Calculated properties

compound & symmetry & case & functional & remark & WF [eV] & lab value \\
\hline
PtNiAl$_2$ & - & (110)-oriented slab, about 8 Å thick, with Ti for the outermost Al & HSEsol & - & 4.21 & - \\
(110) Zr$_5$In$_3$ surface & Fmmm & 12.7 Å film & r2SCAN & - & 4.14 & - \\
(110) Co$_4$NiAl$_5$ surface & P4/mmm & 8.0 Å film & LDA & - & 4.97 & - \\
(0001) Rh$_2$Al$_3$ surface & P$\bar{3}$m1 & 10.2 Å film & rev-vdW-DF2 & - & 4.65 & - \\
(010) Pd$_4$BiAs$_3$ surface & Imm2 & 12.0 Å film & HSE12s & - & 5.19 & - \\
(110) WSnS$_3$Se surface & Imm2 & 5.1 Å film & PBEsol & - & 5.08 & - \\
(110) YZr$_4$Ru$_5$ surface & P4/mmm & 6.9 Å film & PBEsol & - & 4.29 & - \\
IrCu$_3$Al$_6$ & - & (11$\bar{2}$0)-oriented slab, about 8 Å thick, with Ga for the outermost Al & PBEsol & - & 4.70 & - \\
(110) AuCu$_2$Zn surface & Pmm2 & 8.7 Å film & PBEsol & - & 4.97 & - \\
Mg4Sc5Rh & P4/mmm & (110) surface, 9.2 Å film & r2SCAN & - & 3.49 & - \\
(11$\bar{2}$0) Ba$_2$CaBiO$_6$ surface & R$\bar{3}$ & 12.3 Å film & PBEsol & - & 5.98 & - \\
(110) HfZrAg surface & I4mm & 9.0 Å film & rev-vdW-DF2 & - & 3.99 & - \\
(110) Ti$_3$WRu$_2$ surface & P4/mmm & 4.3 Å film & r2SCAN & - & 4.13 & - \\
(100) LaAgZn$_2$ surface & Pnma & 10.5 Å film & r2SCAN+SOC & - & 3.17 & - \\
(010) Nb$_5$Ge surface & Cmmm & 13.5 Å film & r2SCAN+SOC & - & 4.86 & - \\
Sc2ZrGa2 & P4/mbm & (101) surface, 12.3 Å film & r2SCAN & - & 3.42 & - \\
ScZr$_2$N$_3$ & - & (10$\bar{1}$0)-oriented slab, about 11 Å thick ({211} on the underlying cubic axes), with P for the outermost N & BEEF-vdW & - & 4.42 & - \\
(100) HfCrN surface & P4/nmm & 4.6 Å film & PBEsol & doubtful & 3.94 & - \\
MgPtIn & I4mm & (100) surface, 12.1 Å film & LDA & - & 4.24 & - \\
LaCo$_2$Zn$_5$ & - & (010)-oriented slab, about 7 Å thick (on the ordered crystal's own axes), with Ag for the outermost Zn & HSEsol & - & 4.01 & - \\
L12 TiPt3 & Pm-3m & (311) surface, 3.5 Å film & HSE06 & - & 4.63 & TiPt3 (Pm-3m): work function = 5.02 eV (single crystal, (111) face, ultraviolet photoelectron spectroscopy) \\
ZrCo2Al & Fm-3m & (110) surface, 8.5 Å film & HSE12s & doubtful & 3.90 & - \\
Mg2LaAs2 & - & (10-11) film, about 10 Å thick (on the ordered crystal's own axes), with P for the outermost As & r2SCAN & - & 4.33 & - \\
La$_3$Pd$_6$Zn$_2$Al & - & (10$\bar{1}$0)-oriented slab, about 10 Å thick (on the ordered crystal's own axes), with Sc for the outermost La & PBEsol & doubtful: the cells may differ in a second way, such as a distortion that only some of them made, so their differences needn't come from the stated change & 4.24 & - \\
(100) Ta$_8$Pt surface & I4/mmm & 9.6 Å film & PBEsol & - & 4.05 & - \\
TaPdTe$_5$ & Cmcm & 2D form, 2 layers & HSE12 & - & 4.89 & - \\
MgPdAuZn & - & (110)-oriented slab, about 13 Å thick, with Ag for the outermost Au & HSE06 & - & 4.24 & - \\
(110) Ca$_2$HgSn surface & Fm$\bar{3}$m & 16.0 Å film & rev-vdW-DF2 & doubtful: the k-mesh, or the interpolation on it, may be too coarse & 3.36 & - \\
(001) Ru$_5$PdGa$_6$ surface & Immm & 6.4 Å film & r2SCAN+rVV10+SOC & - & 4.86 & - \\
Hf$_2$TaS$_3$Te$_3$ & Cm & 2D form, 1 layer & LDA & doubtful & 4.84 & - \\
(100) ZrCoGe surface & P4/nmm & 3.8 Å film & WC & - & 3.95 & - \\
Ta$_7$Mo & - & (100)-oriented slab, about 9 Å thick ({110} on the underlying cubic axes), with Mn for the outermost Mo & r2SCAN & - & 4.75 & - \\